Computed values

## CdSn3Zn2O6 [Pm], neutral Cd interstitial, 24-atom cell
GW (G0W0@PBEsol) results
calculated largest gap near EF: 0.632 eV
calculated energy gap between occupied and unoccupied states: 0.632 eV

## Al₅B₂P₂As₅ [R3m]
PBE0@PBE results
calculated largest gap near EF: 1.790 eV
calculated energy gap between occupied and unoccupied states: 1.790 eV

## beta-TaNO [P2₁/c], Ge incorporated on the Ta sublattice (Ge(Ta)), 1 out of 8
HSE06 hybrid DFT results
remark: doubtful
calculated largest gap near EF: 1.796 eV
measured: undoped TaNO (P21/c): band gap = 2.25 eV (powder, optical)

## Rb₂Ag₂ZrSe₂Te₂ [C2]
HSE06 hybrid DFT results
calculated largest gap near EF: 2.441 eV
calculated energy gap between occupied and unoccupied states: 2.441 eV

## PtS [P42/mmc], Mo substituting for Pt, 12.5% Mo
HSE06 hybrid DFT results
calculated largest gap near EF: 0.585 eV
calculated energy gap between occupied and unoccupied states: 0.585 eV
total spin magnetic moment of the cell: 4 Bohr magnetons
highest spin moment of any atom: 2.697 Bohr magnetons
measured: undoped PtS (P42/mmc): band gap = 0.64 eV (thermal gap)

## InGa₂As₃ [P-4m2], Al incorporated on the Ga sublattice (Al(Ga)) (site 2 of 3), 1 out of 8
r2SCAN meta-GGA results
calculated largest gap near EF: 0.585 eV
calculated energy gap between occupied and unoccupied states: 0.585 eV

## KMg2Cd2As3 [R-3m], neutral Ar interstitial, 32-atom cell
HSEsol results
calculated largest gap near EF: 0.803 eV
calculated energy gap between occupied and unoccupied states: 0.803 eV

## wolframite-type MgMoO₄ [P2/c], Ga incorporated on the Mo sublattice (Ga(Mo)), 1 out of 4
DD-RSH-CAM results
remark: doubtful
calculated largest gap near EF: 1.740 eV
measured: MgMoO4 (C2/m): optical gap = 4.97 eV (the energy at which the edge's Urbach tails converge, from 100 to 500 K, by optical absorption, on a single crystal)